First-principles data

A sheet of As2Se3 [P21/c] (2 layers) was studied in LDA, where its EA equals 4.30 eV.
Within SevenNet-0+D3(BJ) (machine-learned potential), Cl on the Se site in MoSeTe [P-6m2] (1 out of 8) is found to have a substitutional energy of 0.03 eV.
Nb2W2S7Se [P3m1] was studied in PBE+D3(BJ), where its lattice parameter a equals 3.236 Å and its cell length c equals 24.21 Å.
Within PBE, a sheet of NbSSe [P3m1] (1 layer) (remark: doubtful) is found to have a WF of 4.84 eV.
Within r2SCAN, O on the C site (site 2 of 6) in Hf2Ta3NbC6 [Pm] (1 out of 12) is found to have an electronic DOS in a window of about ±0.4 eV centered on the Fermi energy of 0.238 states/eV per atom.
As measured, SnS2 (P-3m1) has a formation enthalpy of -153 kJ/mol, or -0.529 eV per atom. 2H-SnS2 [P-3m1] was studied in PBE (remark: doubtful: it includes the strain energy of another functional's geometry), where its ΔEf equals -0.35 eV atom⁻¹.
CaFeP2O7 [P-1] was studied in LDA, where its largest on-site spin moment equals 3.706 μB.
As4S3Se3 [Cm] was studied in LDA (remark: doubtful), where its hole eff. mass (directional harmonic avg.) equals 0.678 m0.